{"compound": "CsAg2AuTe2", "space_group": "P1", "system": "start: r²SCAN", "method": "G0W0@r2SCAN", "smallest direct quasiparticle gap from G0W0 on top of r2SCAN [eV]": 1.72, "energy of the minimum direct gap above Eg in r²SCAN-based G₀W₀ [eV]": 0.07}
{"compound": "LiCrPO4", "space_group": "Pnma", "method": "HSE", "net magnetic moment μ [μ_B/atom]": 0.00}
{"compound": "OsSn4As4", "space_group": "P1, triclinic", "method": "r²SCAN", "ρ [g/cm3]": 7.33, "cohesive energy of the solid [eV atom⁻¹]": 3.71}
{"compound": "TiTc3", "space_group": "Fm-3m, cubic", "method": "r²SCAN", "G-modulus [GPa]": 124, "modulus of elasticity in tension [GPa]": 323}
{"compound": "CsCu2ClF5", "space_group": "Cc, monoclinic", "method": "r²SCAN", "ρ [g/cm3]": 4.36, "E_compound − E_competing phases [meV/atom]": 44, "cohesive energy of the solid [eV atom⁻¹]": 3.49}
{"compound": "NaMnSb", "space_group": "P4/nmm, tetragonal", "method": "HSE", "Eg (HSE06) [eV]": 1.28}
{"compound": "Mg5In", "space_group": "P4/mmm, tetragonal", "method": "r²SCAN", "net magnetic moment μ [μ_B/atom]": 0.00}
{"compound": "SrLaFe2O6", "space_group": "C2/m, monoclinic", "method": "r2SCAN+U", "ρ [g/cm3]": 6.10, "E_compound − E_competing phases [meV/atom]": 4, "Fermi-level density of states [per eV per atom]": 0.07}
{"compound": "RbPoF5", "space_group": "I4mm, tetragonal", "method": "r²SCAN", "calculated band gap [eV]": 5.64}
{"compound": "V3Re4B3", "space_group": "P63mc, hexagonal", "method": "r²SCAN", "ρ [g/cm3]": 13.57, "cohesive energy of the solid [eV atom⁻¹]": 6.73, "Fermi-level density of states [per eV per atom]": 0.585}
{"compound": "Tl2Hf(BO3)2", "space_group": "R-3m, rhombohedral", "method": "r2SCAN+rVV10", "V/N [Å3/atom]": 13.9}
{"compound": "LuSb3F12", "space_group": "Cm, monoclinic", "system": "gap: HSE06, wavelength: 589, thickness: 500", "method": "r2SCAN+D3 with independent particles and HSE06's gap", "independent-particle electronic dielectric constant": 2.80}
{"compound": "Bi3O3SCl", "space_group": "P4/nmm", "method": "r2SCAN+rVV10", "formation energy per atom [eV atom⁻¹]": -1.26}
{"compound": "MnWF5", "space_group": "Amm2, orthorhombic", "method": "r2SCAN+U", "V/N [Å3/atom]": 16.6}
{"compound": "CaCu(CO3)2", "space_group": "P-1, triclinic", "system": "temperature: 300", "method": "PET-OMat, anharmonic (SCPH) (on a structure that the potential relaxed and DFT didn't)", "minimum static SCPH frequency in the supercell at 300 K with a machine-learning interatomic potential [1/cm]": 40, "static frequency of the softest cell-doubling mode at 300 K (SCPH, machine-learned potential) [1/cm]": 46, "static ω(Γ) of the lowest optical mode, if IR-active, at T = 300 K (SCPH, MLIP) [1/cm]": 40, "lattice anharmonicity σ from SCPH calculations at 300 K with a machine-learned force field": 0.26, "F_vib(300 K, SCPH, MLIP) [meV/atom]": 70.5, "onset temperature of phonon stability (SCPH, ML potential) [K]": 0.0}
{"compound": "BiI3", "space_group": "P-31m, trigonal", "method": "HSE", "calculated direct gap Eg^dir [eV]": 2.88, "observed": "BiI3 (R-3): smallest direct gap = 1.96 eV (single crystal, spectroscopic ellipsometry)"}
{"compound": "type-a KCuF3", "method": "r²SCAN", "V/N [Å3/atom]": 13.3, "observed": "volume = 13.48 Å³/atom (diffraction)"}
{"compound": "CoO(OH)", "space_group": "Pnma, orthorhombic", "method": "r2SCAN+rVV10", "formation energy per atom [eV atom⁻¹]": -1.30}
{"compound": "U2N2Se", "space_group": "P-3m1, trigonal", "method": "GGA-PBE", "ρ [g/cm3]": 11.06, "E_compound − E_competing phases [meV/atom]": -115, "cohesive energy of the solid [eV atom⁻¹]": 6.61, "Fermi-level density of states [per eV per atom]": 1.74}
{"compound": "TlCo4S4", "space_group": "Cmmm, orthorhombic", "method": "r²SCAN", "formation energy per atom [eV atom⁻¹]": -0.36}
{"compound": "BaNiO2", "space_group": "P212121, orthorhombic", "method": "r2SCAN+U", "ρ [g/cm3]": 6.09}
{"compound": "BaEuSn2O6", "space_group": "Cmmm, orthorhombic", "method": "r²SCAN", "V/N [Å3/atom]": 13.8}
{"compound": "CsK2Au3As2", "space_group": "R-3m, rhombohedral", "method": "HSE", "calculated direct gap Eg^dir [eV]": 1.72}
{"compound": "CoBeSi", "space_group": "Cmcm, orthorhombic", "method": "r²SCAN", "maximum on-site magnetic moment [Bohr magnetons]": 0.80, "magnetization [T]": 0.07, "magnitude of the spin polarisation of the Fermi-level density of states [%]": 70, "energy gain of the FM state over the most stable alternative spin configuration [meV per magnetic atom]": -15.3}